Au3Pt (C2/m), -2.4% biaxial strain parallel to (001) by r²SCAN -> volume 16.8 Å³/atom
Lu4O4H3F (Pm) by r²SCAN -> volume 11.9 Å³/atom
Ni3Fe2 (I4/mmm) by r²SCAN -> volume 11.0 Å³/atom
RhSi2 (Fm-3m) by LDA -> volume 14.6 Å³/atom
Al3PSb2 (I-4m2), -0.5% biaxial strain in the (110) plane by r²SCAN -> volume 26.1 Å³/atom
Na2ZnSiS4 (I-4) by r²SCAN -> volume 22.0 Å³/atom
TaC (P-62m) by HSE12 -> volume 12.0 Å³/atom [expt.: TaC (Fm-3m): volume = 11.04 Å³/atom (diffraction)]
Ba2Lu2O5 (P4/mmm), -3% biaxial strain in the (001) plane by r2SCAN+D4 -> volume 16.6 Å³/atom
ordered Cd0.25Zn0.75S (R3m) by r²SCAN -> volume 20.9 Å³/atom
PtScLiSi (F-43m), +2% biaxial strain parallel to (001) by WC -> volume 14.9 Å³/atom
YLaRbKTe4 (P2/m), -1.6% biaxial strain parallel to (001) by r²SCAN -> volume 38.0 Å³/atom
ordered CdSe0.5S0.5 (Cmmm) by GAM -> volume 30.6 Å³/atom